| Crystal | Symmetry | System | Functional | Result | experiment |
|---|---|---|---|---|---|
| TiNiAgAl intermetallic | F-43m | - | PBEsol | lowest zone-centre optic mode frequency (negative when imaginary) 174.0 cm^-1 | - |
| lanthanum silver antimonide (LaAgSb) | P6_3/mmc | - | r²SCAN | formation energy from the elements -0.93 eV atom⁻¹ | - |
| In2Ga4Te3S3 | Cm | +4.5% shear deformation between [010] and [001] | rev-vdW-DF2 | ΔE vs. the undeformed cell 1.660 meV atom⁻¹; shearing stress 0.426 GPa | - |
| yttrium cobalt oxide (Y2Co2O5) | P4_2/m | - | PBEsol | net magnetization 0.22 Bohr magnetons per atom | - |
| lutetium iridium iron boride (LuIrFeB2) | I-4m2 | - | r²SCAN+rVV10 | formation energy from the elements -0.52 eV atom⁻¹ | - |
| potassium nickel palladium sulfide (K4NiPdS4) | C2/m | -3.6% (001) biaxial strain | HSE06 | calculated direct band gap 2.865 eV; ΔE vs. the undeformed cell 13.11 meV atom⁻¹; average in-plane normal stress (+ tensile, − compressive) -2.516 GPa | - |
| barium zinc silicide (BaZn2Si) | R3m | - | PET-OMat-S (machine-learned potential) | K_0 41 GPa | - |
| ordered W0.4Mo0.6N | P-6m2 | - | TM | DOS within ~0.2 eV of E_F 0.595 states/eV per atom | - |
| platinum tantalum fluoride (PtTaF6) | C2/m | - | rev-vdW-DF2 | cell volume per atom 15.2 Å³ per atom | - |
| gallium tantalate | Cmmm | - | LDA (VWN) | calculated band gap E_g 1.98 eV | GaTaO4 (P2/c): band gap = 4.61 eV (powder, diffuse reflectance) |
| Ni2Cu3In5 | P3m1 | - | PBEsol+DMFT | maximum dynamically screened moment of a d shell in the paramagnetic state 0.090 Bohr magnetons; largest equal-time local magnetic moment of any d shell 0.958 Bohr magnetons; quasiparticle mass enhancement 1/Z 1.167 | - |
| In2AlP2As | Cm | constrained to the In2GaP2As lattice | PBEsol | electron effective mass 0.08 m_0 | - |
| CaAgPb2 intermetallic | P4/nmm | - | vdW-DF-cx | calculated band gap E_g 0.00 eV | - |
| TaNb3Mo3Al | R3 | - | PBEsol | cell volume per atom 16.4 Å³ per atom | - |
| indium telluride (In7Te10) | R32 | under 3 GPa pressure | SevenNet-l3i5 (machine-learned potential) | cell volume per atom 33.5 Å³ per atom | In7Te10 (R32) at ambient pressure: volume = 35.52 Å³/atom (diffraction) |
| Mn2NiGaN | P4/mmm | - | HSE06 | largest atomic spin magnetic moment 3.452 Bohr magnetons | - |